Computed values

According to PBEsol, Hg₄CI₄ [No. 139] has a density of states within about 0.2 eV of the Fermi level of 0.419 states/eV per atom.
At the PET-MAD-S 1.6 (machine-learned potential) level, KScO₂ [No. 166] (+1.5% uniaxial deformation along [1-100]) (remark: without LO-TO splitting) shows a highest zone-center phonon frequency of 512 cm⁻¹.
At the HSE06 level, lime (CaO) (biaxially strained by +1% in the (001) plane) shows a calculated smallest direct gap of 5.736 eV. When unstrained CaO (NaCl type, Fm-3m) is measured, the smallest direct gap is 6.88 eV (single crystal, 2 K, direct gap at X point).
According to PET-MAD-S 1.6 (machine-learned potential), InScN₂ [No. 156] (biaxially strained by +2% in the (0001) plane) has an energy relative to the unstrained cell of 5.081 meV/atom and a mean in-plane stress, positive in tension of 2.148 GPa.
According to LAK, CoPtCu [No. 156] (+1.6% (0001) biaxial strain, out-of-plane dimension fixed) has a net magnetic moment of 0.76 μB per atom.
At the PBE level, HfZrS4 [I41/a] shows a mean electron effective mass of 0.34 electron masses.
At the LDA level, SnSi₁₁ [No. 8] (-1.5% uniaxial deformation along [001]) shows a hole mass (harmonic mean over directions) of 0.209 m_e.
At the RPBE level, WPBr [No. 187] shows a density of states within about 0.2 eV of the Fermi level of 0.835 states/eV per atom.
According to MACE-MPA-0 (machine-learned potential), Sr₂TiHfO₆ [No. 38] has a volume of 13.4 Å³ per atom.
According to revPBE, GaAlNAs [No. 156] (biaxially strained by +2% in the (0001) plane) (remark: without LO-TO splitting) has a highest zone-center phonon frequency of 633 cm⁻¹.
According to r2SCAN+D3(BJ), Mo₂VReS₈ [No. 25] (biaxially strained by +1.2% in the (010) plane) has a longest distance from Mo to its first shell of neighbours of 2.420 Å and a strain normal to the (010) plane of -0.196 %.
According to r2SCAN, bcc Pt (remark: doubtful: it includes the strain energy of another functional's geometry) has an energy relative to the fcc structure of 94.11 meV/atom.
At the LDA level, NbSeTe [No. 160] shows a volume of 23.1 Å³ per atom.
According to PBE0@PBE, Ga₂AlAs₃ [No. 156] (biaxially strained by -0.75% in the (0001) plane) has a calculated band gap of 2.29 eV.
According to PBE, ZrTaSi2 [Pmmm] has a volume of 16.9 Å³ per atom.
According to PET-OMAD-S (machine-learned potential), GeSiO₄ [No. 65] has a volume of 8.6 Å³ per atom.
According to PBE+D3, Ga₅AlP₆ [No. 8] (-2% uniaxial deformation along [010]) has a mean electron effective mass of 0.33 electron masses.
At the SevenNet-0+D3(BJ) (machine-learned potential) level, MgSnO₂ [No. 99] (at 6 gigapascals) shows a volume of 13.6 Å³ per atom.
At the GFN1-xTB (tight binding) level, 3C-SiC [No. 216] (biaxially strained by +1.5% in the (111) plane) shows a volume of 11.5 Å³ per atom. In experiments on unstrained SiC (F-43m), the volume is 10.35 Å³/atom (diffraction).
At the rSCAN level, Sn₃SO₆ [No. 63] (at 2 gigapascals) (remark: doubtful) shows a mean electron effective mass of 1.26 electron masses.
According to PET-OMAD-S (machine-learned potential), ScTaB₄ [No. 47] (biaxially strained by -1.5% in the (001) plane) has an energy relative to the unstrained cell of 7.382 meV/atom and a mean in-plane stress, positive in tension of -8.946 GPa.
At the PET-OMAD-S+D3(BJ) (machine-learned potential) level, CsPbCl₂Br [No. 123] (biaxially strained by +1.2% in the (100) plane) shows an energy relative to the unstrained cell of 2.052 meV/atom and a mean in-plane stress, positive in tension of 0.735 GPa.
According to MACE-MPA-0 (machine-learned potential), Sr2CoWS6 [Fm-3m] (at 8 GPa) has a volume of 19.2 Å³ per atom.
According to PBEsol, Na₃CuO₃ [No. 136] (+1.5% (110) biaxial strain, out-of-plane dimension fixed) has an energy relative to the unstrained cell of 2.202 meV/atom and a mean in-plane stress, positive in tension of 1.982 GPa.
According to MS2, a nanosheet of GeC (uniaxial strain of +0.8% parallel to the shortest primitive vector) has an electron affinity of 2.66 eV.
At the PBE level, a nanosheet of TaSnSe₄ shows a density of states within about 0.2 eV of the Fermi level of 0.445 states/eV per atom.
According to PET-MAD-S 1.6 (machine-learned potential), CuAl5 [P-3m1] has an elastic constant C44 of 15.52 GPa, a Poisson's ratio (Hill average) of 0.370, a longitudinal speed of sound in a polycrystal of 5.894 km/s, a transverse speed of sound in a polycrystal of 2.681 km/s and an elastic Debye temperature of 363.4 K.
At the EAM (force field) level, CoNi₂Cu₂ [No. 166] shows an elastic constant C44 of 58.85 GPa, a Poisson's ratio (Hill average) of 0.295, a longitudinal speed of sound in a polycrystal of 5.169 km/s, a transverse speed of sound in a polycrystal of 2.786 km/s and an elastic Debye temperature of 412.3 K.
According to r2SCAN+rVV10, AlB2-type NbB₂ has an elastic Debye temperature of 857.3 K. Experimentally, it has a Debye temperature of 606 K (calorimetric, low temperature, acoustic modes only convention, low-temperature heat capacity).
At the PBE+U level, MgNi₁₁O₁₆ [No. 21] shows a lattice constant a of 8.047 Å, a lattice constant b of 9.034 Å and a lattice constant c of 7.833 Å.
According to RPBE, Ba₂TiSnO₆ [No. 25] (biaxially strained by +0.75% in the (001) plane) has a calculated smallest direct gap of 2.054 eV.
According to PBEsol, HfTiO4 [P-421m] (+2.4% biaxial strain in the (001) plane) has a volume of 11.8 Å³ per atom.